Simulation summary

InS (I4/mcm) was studied in HSE, where its volume equals 25.9 Å³ per atom. Measurements on InS (Pnnm) find a volume of 23.29 Å³/atom (diffraction).
The (010) surface of InGa3N2Sb2 (Cm) (7.6 Å film) was studied in HSE, where its ionization energy equals 5.20 eV.
Within LDA, InAlS2 (Pnma) (remark: doubtful: it includes the strain energy of another functional's geometry) is found to have a formation energy of -0.92 eV per atom.
Within BEEF-vdW, SrSbO₂Cl (P2₁/m) (remark: doubtful: it includes the strain energy of another functional's geometry) is found to have a formation energy of -2.20 eV per atom.
The (100) surface plane of RbKSc₂As₂O (I4mm) (10.8 Å film) was studied in SevenNet-l3i5 (machine-learned potential), where its surface energy equals 0.58 J/m².
A neutral vacancy on the Sr sublattice (site 2 of 2) in Sr₂Ag₂PBi (P3m1) (24-atom cell) was studied in r2SCAN+SOC, where its density of states within about 0.4 eV of the Fermi level equals 0.242 states/eV per atom.
The (100) surface plane of MgY₂Ga₂ (P4/mbm) (7.3 Å film) was studied in HSE, where its work function equals 3.25 eV.
Within HSE, Ti substituting for V in VRh3 (Pm-3m) (12.5% Ti) is found to have a density of states within about 0.4 eV of the Fermi level of 0.423 states/eV per atom.
Within r2SCAN+D3(BJ), I substituting for Se (site 1 of 3) in Sn2PtS3Se3 (P3m1) (1 in 12) is found to have a lattice constant a of 3.718 Å, a lattice constant c of 17.71 Å, a mean distance from the doped site to its 3 nearest neighbours of 3.021 Å and a change in volume per atom of 2.215 %.
Within HSEsol, substitutional Si on the Al site (site 3 of 6) in RuCu₃Al₆ (P3m1) (1 in 24) is found to have a density of states within about 0.4 eV of the Fermi level of 0.166 states/eV per atom.
Within LDA, Se substituting for S in a sheet of ZrS2 (5.56% Se) is found to have a calculated widest gap near the Fermi level of 1.065 eV and a calculated gap between filled and empty levels of 1.065 eV.
A neutral Zn vacancy (next to 12 Zn) in VZn7 (Fm-3m) (32-atom cell, V-rich) was studied in r2SCAN+D3(BJ)-ATM (remark: doubtful: the cells may be in different spin or electronic states, so their differences needn't come from the stated change), where its formation energy equals -0.05 eV.
The (110) surface plane of Ca₄PbTe₅ (I4/mmm) (9.5 Å film) was studied in LDA, where its electron affinity equals 3.70 eV.
NaCd₇O₈ (Fmmm) (close pair) was studied in HSE (remark: doubtful: it includes the strain energy of another functional's geometry), where its interaction energy of the pair (negative for attraction) equals 0.082 eV.
Within HSE, the (11-20) surface of KNaCu2Te2 (P-3m1) (11.0 Å film) is found to have a surface energy of 0.37 J/m².
Within GGA-PBEsol, VMo2Mn3 (P4/mmm) is found to have a density of states within about 0.4 eV of the Fermi level of 1.140 states/eV per atom, a spin polarisation near the Fermi level of 11.49 % and a largest spin moment on one atom of 0.573 μB.
Within r²SCAN, Ag₉Cu (C2/m) is found to have a volume of 16.7 Å³ per atom.
Within HSE, the (100) surface plane of CaLa₂Ni₂ (Cmmm) (8.3 Å film) is found to have a calculated band gap of 0.00 eV.
Within r2SCAN+rVV10, substitutional Ge on the Al site in YAP (YAlO₃) (1 in 8) is found to have a calculated widest gap near the Fermi level of 4.080 eV and a calculated gap between filled and empty levels of 0.669 eV.
Within LDA, the (101̄0) surface plane of Y₆AlTe₂ (P6̄2m) (7.1 Å film) (remark: doubtful: it includes the strain energy of another functional's geometry) is found to have a surface energy of 0.88 J/m².
Within r2SCAN+SOC, a neutral Ga vacancy (site 3 of 3) in La2Ir3AgGa4 (P-4m2) (30-atom cell, from the pure elements) (remark: doubtful: it includes the strain energy of another functional's geometry) is found to have a formation energy of 1.66 eV.
Within AM05+U, a neutral O interstitial in Mg2FeO4 (Fddd) (28-atom cell) is found to have a density of states within about 0.4 eV of the Fermi level of 0.376 states/eV per atom, a spin polarisation near the Fermi level of 95.35 %, a net spin moment of the cell of 16 μB and a largest spin moment on one atom of 4.020 μB.
Within r²SCAN, VNi12Sb3 (P4/mmm) is found to have a formation energy of -0.11 eV per atom.
Within vdW-DF-cx, substitutional Zn on the Pd site in PdAl (P2₁3) (1 in 16) is found to have a density of states within about 0.4 eV of the Fermi level of 0.178 states/eV per atom.
Mn substituting for Ni (next to 8 Fe and 4 Ni) in Fe3PtNi3 (I4mm) (1 in 15) was studied in GGA-PBEsol (remark: doubtful), where its lattice constant a equals 2.550 Å, its lattice constant c equals 24.85 Å, its mean distance from the doped site to its 12 nearest neighbours equals 2.508 Å and its change in volume per atom equals -0.197 %.
Within HISS+SOC, the (010) surface plane of IrAsTe (Pca2₁) (12.3 Å film) is found to have an electron affinity of 4.15 eV.
LaYbS₃ (Cmcm) was studied in r2SCAN+D3(BJ)-ATM, where its density of states within about 0.4 eV of the Fermi level equals 2.567 states/eV per atom.
Ba₃Zn₂P₄ (C2/m) was studied in SevenNet-l3i5 (machine-learned potential), where its volume equals 26.4 Å³ per atom.
P substituting for Cu in T′-La2CuO4 (I4/mmm) (1 in 5) was studied in r²SCAN, where its lattice constant a equals 4.063 Å, its lattice constant c equals 12.88 Å, its mean distance from the doped site to its 4 nearest neighbours equals 1.534 Å and its change in volume per atom equals 5.747 %.
The (0001) surface of MgAg3In3 (R-3) (11.1 Å film) was studied in HSE (remark: doubtful), where its density of states within about 0.2 eV of the Fermi level equals 0.308 states/eV per atom.
Within LDA, substitutional Hg on the Zn site in Ti₂ZnN MAX phase (12.5% Hg) is found to have a density of states within about 0.4 eV of the Fermi level of 0.555 states/eV per atom.
Substitutional Mo on the Sb site in famatinite-type Cu₃SbSe₄ (1 in 4) was studied in r²SCAN, where its lattice constant a equals 5.648 Å, its lattice constant c equals 11.20 Å, its mean distance from the doped site to its 4 nearest neighbours equals 2.386 Å and its change in volume per atom equals -1.420 %.